DFT results

Calculations on RhYH6 [R-3m] with SevenNet-0 (machine-learned potential) yield a bulk modulus B of 72 GPa. Calculations on V7Ga2O6 [C2/m] with PBEsol+DMFT yield a maximum PM-phase persistent d-shell moment of 0.550 μB, a largest unscreened (instantaneous) d-shell local moment of 1.883 μB and a quasiparticle mass enhancement of 1.658. Calculations on CdAg2GeS3Se [Cm] with PET-OMat-S (machine-learned potential) yield a minimum optical phonon frequency ω_min at the Γ point (imaginary modes negative) of 35.29 cm^-1. With DFT (LDA), we obtain for MnTe [F-43m] (remark: not the ground state) a net magnetic moment μ of 2.16 μB per atom. Measurements on unstrained Ta2B (I4/mcm) find a volume of 13.56 Å³/atom (diffraction). Calculations on Ta2B (ditantalum boride) [I4/mcm] (+1.5% [100] uniaxial strain) with DFT (r2SCAN) yield an atomic volume of 13.7 A^3/atom. Calculations on SrMg6Al2 [P4/mmm] with DFT (r2SCAN) (remark: doubtful) yield a density of states N(E) averaged over approximately E_F ± 0.2 eV of 0.351 states/eV per atom. Calculations on ordered Hf0.75Zr0.25O2 [R-3m] (at 15 GPa) with LAK yield a calculated E_g of 4.38 eV. Calculations on H6InGaN2F6 [Cm] (-1% biaxial strain in the (001) plane) with HSE06@PBE yield a calculated E_g of 6.80 eV. Calculations on AgLaSb [P63/mmc] (using the LaCuSb cell parameters) with hybrid DFT (HSE06) yield a density of states N(E) averaged over approximately E_F ± 0.4 eV of 0.123 states/eV per atom. Calculations on C6H5BrN2 [P-1] with rVV10 (remark: doubtful) yield a hole conductivity effective mass (directional harmonic mean) of 3.403 m₀. With hybrid DFT (HSE06), we obtain for HfCdN2 [P3m1] a calculated minimum direct band gap of 2.202 eV, a modulus of rigidity (Hill average) of 68.97 GPa, a Young's modulus E in the Hill approximation of 183.7 GPa, an elastic constant C11 of 333.8 GPa, an elastic constant C12 of 117.1 GPa and an elastic constant C13 of 94.30 GPa. Calculations on Mg2SiGeO6 [C2/m] with rigid-ion Morse (force field) yield a bulk modulus B of 203 GPa. With PET-OMat-S (machine-learned potential), we obtain for CdLa2BaS5 [I4/mcm] a minimum optical phonon frequency ω_min at the Γ point (imaginary modes negative) of 26.81 cm^-1. Calculations on ordered GaTe0.5S0.5 [R3m] (-3% [1-100] uniaxial strain) with PBEsol+D3(BJ) yield an atomic volume of 23.9 A^3/atom. With DFT (PBEsol), we obtain for NiCd2O3 [P-3m1] (up-up-down-down antiferromagnetic order) an average nearest-neighbour interatomic distance of 2.225 Å. With mBJ, we obtain for zinc-blende beryllium sulfide (-1.5% equibiaxial strain in (111)) an effective mass of electrons of 0.40 m₀. Calculations on Ti3S4Te2 [P-3m1] with HSE06+D3(BJ) (remark: doubtful: it includes the strain energy of another functional's geometry) yield a formation enthalpy of -1.30 eV atom⁻¹. Calculations on ReSeTe [P63mc] with DFT (LDA) yield a density of states N(E) averaged over approximately E_F ± 0.2 eV of 0.958 states/eV per atom. As measured, Fe (fcc, Fm-3m) has an ordered moment of 0.7 μB (for Fe, metastable fcc phase). Calculations on Fe (iron) [Fm-3m] with DFT (r2SCAN) (remark: doubtful) yield a largest on-site spin moment of 2.939 μB. With PET-MAD-S 1.6 (machine-learned potential), we obtain for ordered Ba0.75Ca0.25TaIr [I4mm] a bulk modulus B of 49 GPa. With PET-MAD-S 1.6 (machine-learned potential), we obtain for ordered Mg0.5Cd0.5TlF3 [P4/mmm] an elastic constant C44 of 21.85 GPa, a Poisson's ratio (Hill) of 0.326, a polycrystalline longitudinal sound velocity of 3.908 km s⁻¹, a transverse wave speed c_T in a polycrystalline solid of 1.985 km s⁻¹ and a Debye characteristic temperature from elastic data of 266.1 K. Calculations on MnU2 [P6/mmm] with DFT (PBEsol) yield an elastic constant C12 of 187.3 GPa, an elastic constant C13 of 45.50 GPa, an elastic constant C33 of 402.5 GPa, an elastic constant C44 of 123.2 GPa, a largest on-site spin moment of 1.506 μB and a Poisson's ratio (Hill) of 0.239. Calculations on FeZn6 [Fm-3m] (+2% biaxial strain in the (111) plane) with EV93 yield a density of states N(E) averaged over approximately E_F ± 0.2 eV of 0.251 states/eV per atom and a spin polarization P close to the Fermi level of 45.04 %. With optB88-vdW, we obtain for V2ZrS [Cmcm] a density of states N(E) averaged over approximately E_F ± 0.2 eV of 0.588 states/eV per atom. Calculations on Zn3BeSe4 [I-42m] with hybrid DFT (HSE06) yield a calculated minimum direct band gap of 2.932 eV. In experiments on CdSe (P63mc), the volume is 28.05 Å³/atom (diffraction). With CHGNet 0.3.0 (machine-learned potential), we obtain for wurtzite CdSe [P63mc] an atomic volume of 30.0 A^3/atom. With hybrid DFT (HSE06), we obtain for Ni2CuIn4 [R-3m] an atomic volume of 18.9 A^3/atom. Calculations on CuGa2AsS2 [I-4m2] with DFT (PBEsol) yield a formation enthalpy of -0.48 eV atom⁻¹. With PET-OMat-S (machine-learned potential), we obtain for Co2NiPd [P4/nmm] an atomic volume of 12.0 A^3/atom. Calculations on TiGe [Cmmm] (using the TiSi cell parameters) with DFT (r2SCAN) (remark: doubtful) yield an average Fermi velocity of 4.629 10⁵ m/s. Calculations on PdNiMgSrSi2 [P21/m] with hybrid DFT (HSE06) (remark: doubtful: it includes the strain energy of another functional's geometry) yield an energy relative to the P2/m ordering of 0.419 meV/atom. With vdW-DF-C09, we obtain for Au5Al3 [Cmmm] a density of states N(E) averaged over approximately E_F ± 0.2 eV of 0.260 states/eV per atom.